According to PET-MAD-S 1.6 (machine-learned potential), ZrTiMoPd (F-43m, no. 216) has a B0 of 146 GPa.
According to DFT-PBEsol, Cs2TeO4 (I4/mmm, no. 139) has a B0 of 42 GPa.
At the DFT-PBEsol level, Rb2CdGeS4 (I-4, no. 82) shows a B0 of 27 GPa.
According to DFT-PBEsol, Sr2CaI6 (P-62m, no. 189) has a B0 of 30 GPa.
At the PET-OMAD-S (machine-learned potential) level, Li2AgAl3Te6 (P31m, no. 157) shows a B0 of 42 GPa.
According to DFT-PBEsol, RbKS (F-43m, no. 216) has a B0 of 19 GPa.
According to DFT-PBEsol, ordered Al2Sn0.5Si0.5Se (I-4, no. 82) has a B0 of 56 GPa.
According to DFT-PBEsol, ZrSiC2 (P3m1, no. 156) has a B0 of 165 GPa.
At the DFT-PBEsol level, MoCuAl4 (I4/mmm, no. 139) shows a B0 of 111 GPa.
At the DFT-PBEsol level, YVO4 (P2/c) (remark: doubtful: it relaxed to a cell whose proportions differ from the given one's by over 8%) shows a B0 of 152 GPa. When YVO4 (I41/amd) is measured, the bulk modulus is 130 GPa (powder, high-pressure X-ray diffraction in nitrogen).
At the N12 level, CdZn3SeTe3 (R3m) shows a B0 of 48 GPa.
At the PET-MAD-S 1.6 (machine-learned potential) level, Cs4Li4PoTe3 (I4mm) shows a B0 of 17 GPa.
According to DFT-PBEsol, Rb2AgIrCl6 (I4/m, no. 87) has a B0 of 35 GPa.
According to PBE0, Zr3Si3N8 (R-3m, no. 166) has a B0 of 246 GPa.
At the SevenNet-l3i5 (machine-learned potential) level, Mo3Rh2Pt (P3m1) shows a B0 of 241 GPa.
According to HISS, MgYCu2 (Fm-3m, no. 225) has a B0 of 68 GPa.